DFT results

Task: estimate the PBE result for a (010) slab of Sc₃InN₄ (#12) (6.5 Å film).
Answer: calculated VBM–CBM gap 1.00 eV

Q: What does PBE+D3(BJ) give for a 2D sheet of Ga₂SeS (#160) (3 layers)?
A: The calculated VBM–CBM gap is 1.35 eV.

Task: estimate the r2SCAN result for a (100) slab of Al₅P₃As₂ (#44) (7.9 Å film).
Answer: calculated VBM–CBM gap 1.71 eV

Task: estimate the RPBE+D3(BJ) result for a 2D sheet of BiInSe₃ (#160) (3 layers).
Answer: calculated VBM–CBM gap 0.54 eV
As measured, BiInSe3 (alloy, R-3m) has a band gap of 0.85 eV (film, optical).

Q: What does r2SCAN give for a (110) slab of CsCl-type TaW (9.2 Å film)?
A: The calculated VBM–CBM gap is 0.00 eV.

Q: What does PBEsol give for LiSr3SbO6 (R-3c)?
A: The calculated VBM–CBM gap is 3.29 eV.

Task: estimate the PBEsol result for a (101̄0) slab of hexagonal InGaO₃ (#194) (11.5 Å film).
Answer: calculated VBM–CBM gap 1.05 eV
Measurements on bulk InGaO3 (β-Ga2O3 type, C2/m) find a band gap of 3.3 eV (approximate).

Task: estimate the HSE06@PBE result for a (010) slab of GaAl₂As₃ (#44) (6.0 Å film).
Answer: calculated VBM–CBM gap 0.85 eV